Calculated properties

Compound, Symmetry, Case, Method, Remark, Result, measured
monoclinic PtLa4SeS2, "P2/m, monoclinic", "tellurium substituting for selenium, 1 in 4", r2SCAN+SOC, doubtful: it includes the strain energy of another functional's geometry, substitution energy 1.2 eV, -
Zn2HgBiI3, Pm, -, PBEsol, -, directional harmonic mean hole mass ⟨1/mh*⟩⁻¹ 0.109 m_0, -
tetragonal ZnAg3Au12, "P4/mmm, tetragonal", "neutral gold vacancy (site 1 of 5), 32-atom cell, from the pure elements", SevenNet-l3i5 (machine-learned potential), -, formation energy 0.6 eV, -
ScNiSn, F-43m, -, PET-OMat-S (machine-learned potential), -, Hill shear modulus 26.58 GPa; Hill Young's modulus EH 72.87 GPa; c11 153.1 GPa; c12 64.61 GPa; c44 18.65 GPa; VRH Poisson's ratio 0.371, -
Y2FeGa6, Fm-3m, -, LDA, -, net magnetization 0.1 μB/atom, -
orthorhombic Ga3As2N, "Cmc2_1, orthorhombic", -, r2SCAN, -, density ρ 5.681 g/cc; average nearest-neighbor distance ⟨dNN⟩ 2.136 angstrom; cell parameter a 11.20 angstrom; b lattice parameter 6.410 angstrom; c lattice constant 6.075 angstrom; mean N–neighbor distance (4 nearest neighbors) 1.996 angstrom, -
orthorhombic AlGd3O, "C222, orthorhombic", -, HSE06, -, max. atomic spin moment ms 7.096 μ_B, -
tetragonal In2Ti6N, "P4/mmm, tetragonal", "tin substituting for titanium (14-fold site), 16.7% Sn", r2SCAN+SOC, -, mean density of states in a window of roughly ±0.4 eV centred on EF 0.987 states/eV per atom, -
orthorhombic V2TaSi6, "C222, orthorhombic", "(001) surface, 6.4 Å film", PBEsol, -, specific surface energy 2.4 J/m², -
orthorhombic SnCdPb2S4, "Pmm2, orthorhombic", -, HISS+SOC, -, computed HOMO-LUMO gap 0.165 eV, -
tetragonal GaRh2CaGe, "P4/nmm, tetragonal", "(100) surface, 8.3 Å film", PET-OMAD-S (machine-learned potential), -, specific surface energy 1.3 J/m², -
tetragonal Ga3InIr4La2, "P-4m2, tetragonal", -, OFR2, doubtful: it includes the strain energy of another functional's geometry, ΔHf -0.7 eV atom⁻¹, -
monoclinic Ga8N7P, "Cm, monoclinic", "neutral gallium vacancy (site 5 of 6), 32-atom cell", PBEsol, "doubtful: the moment doesn't fit the electron count, so bands are partly filled on this k-mesh", computed largest eigenvalue gap in the neighborhood of the Fermi level 0.776 eV; computed HOMO-LUMO gap 0.000 eV, -
orthorhombic TbSeO3Cl, "Pnma, orthorhombic", -, HISS, -, net magnetization 1.0 μB/atom, -
cubic GaZnRhIr, "F-43m, cubic", -, r2SCAN, -, cell parameter a 5.997 angstrom, -
tetragonal CuAgAsO4, "I-4, tetragonal", "cadmium substituting for silver, 1 in 4", r2SCAN, -, substitution energy -1.5 eV, -
tetragonal AgCsBr2, "P4/nmm, tetragonal", -, r2SCAN+rVV10, -, ΔHf -1.4 eV atom⁻¹, -
hexagonal Ni5Pd, "P-6m2, hexagonal", -, PBEsol, without LO-TO splitting, ω_max(Γ) 297 cm^-1, -
hexagonal RhRu3, "P-6m2, hexagonal", -, LDA, -, mean density of states in a window of roughly ±0.4 eV centred on EF 0.944 states/eV per atom, -
orthorhombic barium titanate, "Amm2, orthorhombic", -, PBEsol, -, atomic volume 13 A^3/atom, volume 12.85 Å³/atom (diffraction)
tetragonal Ti2Zr2GeSi, "P4mm, tetragonal", "indium substituting for silicon, 1 in 4", PET-MAD-S 1.6 (machine-learned potential), -, substitution energy 1.8 eV, -
tetragonal Al5Fe, "I4/mcm, tetragonal", "indium substituting for aluminum (2-fold site), 1 in 40", r2SCAN, -, mean density of states in a window of roughly ±0.4 eV centred on EF 0.567 states/eV per atom, -
trigonal Au2Ca2AsSb, "P3m1, trigonal", -, r2SCAN, -, mean density of states in a window of roughly ±0.2 eV centred on EF 0.048 states/eV per atom, -
monoclinic Pt2MnSe6, "C2/m, monoclinic", "2D sheet, 2 layers", r2SCAN+rVV10, -, cleavage energy 0.3 J/m², -